DFT results

PBEsol gives TiNbN2 [P-6m2] (at 4 GPa) a volume of 9.8 Å³ per atom.
PET-MAD-S 1.6 (machine-learned potential) predicts that Ru₂Mo [C2/c] has a volume of 14.2 Å³ per atom.
PBEsol gives Mg3S2Se [I4/mmm] a volume of 18.3 Å³ per atom.
PBEsol+D3(BJ) gives Mg2SiO4 [Fd-3m] a volume of 9.2 Å³ per atom. Experimentally, it has a volume of 9.36 Å³/atom (diffraction).